Simulation summary

| Formula | Symmetry | System | Method | Formation enthalpy [eV per atom] | expt. |
|---|---|---|---|---|---|
| Ga4P4Se3S13 | P1, no. 1 | - | r²SCAN+rVV10 | -0.48 | - |
| Ti2ThO6 | C2/m, no. 12 | - | HSE06 | -3.49 | formation enthalpy -3097 kJ/mol (298 K, oxide melt drop solution calorimetry) |
| K2CdSiTe4 | I-42m | - | r²SCAN+rVV10 | -0.74 | - |
| K2SnP2 | Ibam | - | optB88-vdW | -0.44 | - |
| chalcopyrite-type CuPN2 | - | - | HSE06 | -0.26 | - |
| TaAlY2O7 | P21, no. 4 | - | r2SCAN | -3.53 | - |
| B2O3 | P63/mcm, no. 193 | - | r²SCAN+rVV10 | -2.52 | B2O3 (phase not stated): formation enthalpy -1273 kJ/mol (298 K) |
| Rb4BaBi2 | R3m | - | r2SCAN | -0.61 | - |
| Ba2LuCuO4 | P4/mmm | - | r2SCAN | -2.74 | - |
| VNa3SeS3 | P21, no. 4 | - | r²SCAN+rVV10 | -1.18 | - |
| InHf2B2 | P63/mmc, no. 194 | - | r²SCAN+rVV10 | -0.80 | - |
| WSn2O5 | P212121, no. 19 | no spin | r2SCAN | -1.78 | - |
| SnAu2Lu2 | P4/mbm, no. 127 | - | r2SCAN | -0.86 | - |
| LiScSe2 | R-3m | - | r²SCAN+rVV10 | -1.84 | - |
| AgYBaO3 | C2/m, no. 12 | - | r2SCAN | -2.55 | - |
| SrBeAsH | P3m1 | - | HSE06 | -0.81 | - |
| Ga4Ni3Na6K2 | C2/m, no. 12 | - | r²SCAN+rVV10 | -0.12 | - |
| MgKP | P4/nmm, no. 129 | - | r²SCAN+rVV10 | -0.82 | - |
| Al2CuNiSi2 | P-4m2, no. 115 | - | r2SCAN | -0.34 | - |
| InGa2S3 | Cm | - | HSE06 | -0.71 | - |
| W2PaThB4 | Pmn21, no. 31 | - | r2SCAN | -0.35 | - |
| Cu2LiS2 | P-4m2, no. 115 | - | r2SCAN | -0.61 | - |
| Bi2InLiCs2 | Ibam, no. 72 | - | r²SCAN+rVV10 | -0.58 | - |
| AlCuSi2As4 | I-4, no. 82 | - | HSE06 | -0.25 | - |
| YSBr | Pmmn, no. 59 | - | r2SCAN | -2.31 | - |
| Li3S | P63/m, no. 176 | - | r2SCAN | -1.02 | - |
| TiRa2O4 | C2/m, no. 12 | - | r2SCAN | -3.17 | - |
| AlZr2C MAX phase | - | - | r²SCAN+rVV10 | -0.75 | - |
| RbHTe | Pmc21, no. 26 | - | r²SCAN+rVV10 | -0.65 | - |
| Al2BeTi2 | I4/mmm, no. 139 | - | r2SCAN | -0.17 | - |
| Cs3Sn2Br9 | P3m1 | - | r2SCAN | -1.41 | - |
| RbMgSF | Cmcm | - | r²SCAN+rVV10 | -2.33 | - |